{"formula": "Ge3Si", "sg": "P-6m2", "xc": "PET-OMAD-S (machine-learned potential)", "lowest optical phonon at the zone centre (negative if imaginary) [cm⁻¹]": 50.19}
{"formula": "GaAlBN3", "sg": "P3m1", "xc": "PET-OMAD-S (machine-learned potential)", "lowest optical phonon at the zone centre (negative if imaginary) [cm⁻¹]": 147.8}
{"formula": "Sc3GaH12", "sg": "R-3m", "xc": "PBEsol", "lowest optical phonon at the zone centre (negative if imaginary) [cm⁻¹]": -238.5}
{"formula": "Sc2Te3", "sg": "C2/c", "case": "+2% biaxial strain in the (001) plane", "xc": "PBEsol", "lowest optical phonon at the zone centre (negative if imaginary) [cm⁻¹]": 64.41}
{"formula": "In2GaAlO6", "sg": "R3", "xc": "PBE", "lowest optical phonon at the zone centre (negative if imaginary) [cm⁻¹]": 133.6}
{"formula": "alpha-aluminium fluoride", "sg": "R-3c", "xc": "PBE", "remark": "doubtful", "lowest optical phonon at the zone centre (negative if imaginary) [cm⁻¹]": 77.72}
{"formula": "CuAu-ordered Ga2PAs", "case": "uniaxial ε_[001] = +1%, ε⊥ = 0", "xc": "PBEsol", "lowest optical phonon at the zone centre (negative if imaginary) [cm⁻¹]": 86.52}
{"formula": "BaAlSi", "sg": "P-6m2", "case": "-1.5% (0001) biaxial strain", "xc": "r2SCAN", "lowest optical phonon at the zone centre (negative if imaginary) [cm⁻¹]": 112.1}
{"formula": "NiPbC", "sg": "F-43m", "xc": "r2SCAN", "lowest optical phonon at the zone centre (negative if imaginary) [cm⁻¹]": -183.2}
{"formula": "ZrV3Si2Ge2", "sg": "Pm", "xc": "SevenNet-l3i5 (machine-learned potential)", "lowest optical phonon at the zone centre (negative if imaginary) [cm⁻¹]": 109.8}
{"formula": "Rh3AgB4", "sg": "Pmm2", "xc": "PET-OMAD-S (machine-learned potential)", "remark": "doubtful: it relaxed to a cell whose proportions differ from the given one's by over 8%", "lowest optical phonon at the zone centre (negative if imaginary) [cm⁻¹]": 126.7}
{"formula": "2H-aluminum phosphide", "xc": "PBE", "lowest optical phonon at the zone centre (negative if imaginary) [cm⁻¹]": 105.1, "mean electronic relative permittivity": 8.178, "experimental value": "AlP (F-43m): electronic permittivity 7.5 (300 K)"}
{"formula": "TiWC", "sg": "P3m1", "case": "under an applied pressure of 2.5 GPa", "xc": "PBEsol", "lowest optical phonon at the zone centre (negative if imaginary) [cm⁻¹]": 188.4}
{"formula": "WS2 (tungsten disulfide)", "sg": "P63/mmc", "case": "(0001) in-plane biaxial strain of +2%, no out-of-plane cell relaxation", "xc": "PBE+D3(BJ)", "lowest optical phonon at the zone centre (negative if imaginary) [cm⁻¹]": 27.55, "mean electronic relative permittivity": 11.73, "long-wavelength refractive index (mean over directions)": 3.425, "experimental value": "unstrained WS2 (3R, R3m): electronic permittivity 6.8 (along c, from reflectance at 0.83 um, at liquid-nitrogen temperature); unstrained WS2 (layered, uniaxial, P63/mmc): refractive index 2.44 (at 1550 nm, along c, spectroscopic ellipsometry)"}
{"formula": "Sr4MgZr3O10", "sg": "I-4m2", "xc": "CHGNet 0.3.0 (machine-learned potential)", "lowest optical phonon at the zone centre (negative if imaginary) [cm⁻¹]": -102.5}
{"formula": "Sc2InGaS6", "sg": "R3", "xc": "PBEsol", "lowest optical phonon at the zone centre (negative if imaginary) [cm⁻¹]": 77.69}